Computed values

orthorhombic Cu2GeSe2Te (Imm2) was studied in r2SCAN, where its volume equals 23 Å³/atom.
Within r²SCAN+rVV10, Sc4AsS3 (R-3m) is found to have a volume of 18 Å³/atom.
rhombohedral LaMoN3 (R3c) was studied in HSE06, where its volume equals 13 Å³/atom.
monoclinic Bi2Ga2Ge (C2/m) was studied in r²SCAN+rVV10, where its volume equals 26 Å³/atom.
Within r2SCAN, Ca2Pt12Si7 (P-3) is found to have a volume of 16 Å³/atom.
PbMg2F6 (P4/mmm) was studied in r2SCAN, where its volume equals 14 Å³/atom.
cubic GaSbTi6 (Pm-3) was studied in r2SCAN, where its volume equals 17 Å³/atom.
Within SCAN, MgTiF6 (R-3) is found to have a volume of 13 Å³/atom.
Ti3PdO (I4/mcm) was studied in r2SCAN, where its volume equals 14 Å³/atom.
TiBe (Pm-3m) was studied in r2SCAN, where its volume equals 13 Å³/atom.
Within PBEsol, monoclinic Bi2Hg4Rb3 (C2/m) is found to have a volume of 37 Å³/atom.
orthorhombic BaO3Sr2 (Fddd) was studied in r2SCAN, where its volume equals 19 Å³/atom.
orthorhombic BaO8Si2U (Cmcm) was studied in r2SCAN, where its volume equals 15 Å³/atom.
Within r2SCAN, trigonal Au6Bi2Ca (P3m1) is found to have a volume of 21 Å³/atom.
Within HSE06, monoclinic PdAs2 (palladium diarsenide) (C2/c) is found to have a volume of 20 Å³/atom. In experiments on PdAs2 (Pa-3), the volume is 17.87 Å³/atom (diffraction).
Within r2SCAN, orthorhombic Ga9Mg2Na3 (Immm) is found to have a volume of 20 Å³/atom.
Within r2SCAN, Mg3WN4 (I4/mmm) is found to have a volume of 10 Å³/atom.
orthorhombic InSe2Sm4 (Cmcm) was studied in r²SCAN+rVV10, where its volume equals 29 Å³/atom.
Within r2SCAN, oldhamite (calcium sulphide) is found to have a volume of 23 Å³/atom. Experiment gives it a volume of 23.03 Å³/atom (diffraction).
TaCo2B2 (C2/m) was studied in r2SCAN, where its volume equals 10 Å³/atom.
α-cadmium sulphate was studied in r2SCAN, where its volume equals 12 Å³/atom. Measurements on CdSO4 (Pmn21) find a volume of 12.12 Å³/atom (diffraction).
Within r²SCAN+U, Li2MnO2 (P-3m1) is found to have a volume of 9 Å³/atom. When it is measured, the volume is 9.38 Å³/atom (diffraction).
Within r²SCAN+U+rVV10, Bi17W3O34 (P1) is found to have a volume of 16 Å³/atom.
orthorhombic GaO (gallium monoxide) (Imm2) was studied in r2SCAN, where its volume equals 15 Å³/atom.